Simulation summary

## perovskite TiFeO₃
DFT (PBEsol) results
remark: not the ground state
largest atomic spin magnetic moment: 3.579 μB
experiment: TiFeO3 (ilmenite, R-3): ordered moment = 4 μB (for Fe)

## La₃Cr₅PbO₁₄ (space group P321)
r2SCAN meta-GGA results
largest atomic spin magnetic moment: 2.840 μB

## Sr₂TiRuO₆ (space group P4/mmm)
HSEsol results
largest atomic spin magnetic moment: 1.408 μB

## CdNiCl₄ (space group C2/m)
LDA+U results
largest atomic spin magnetic moment: 1.677 μB

## GaVCGe (space group P3m1), under 4.5 GPa pressure
DFT-LDA results
remark: doubtful
largest atomic spin magnetic moment: 0.298 μB

## MnBi2Se4 (space group C2/m)
LDA+U results
largest atomic spin magnetic moment: 4.435 μB
experiment: ordered moment = 3.45 μB (single crystal, for Mn, 4.2 K, single-crystal neutron diffraction)

## BeCe₂As₂Te (space group P6̄m2), under 4.5 GPa pressure
DFT (PBEsol) results
largest atomic spin magnetic moment: 0.769 μB

## NaMnVF₆ (space group P4₂nm), ε_biax = +0.5% in the (001) plane
LAK results
largest atomic spin magnetic moment: 4.603 μB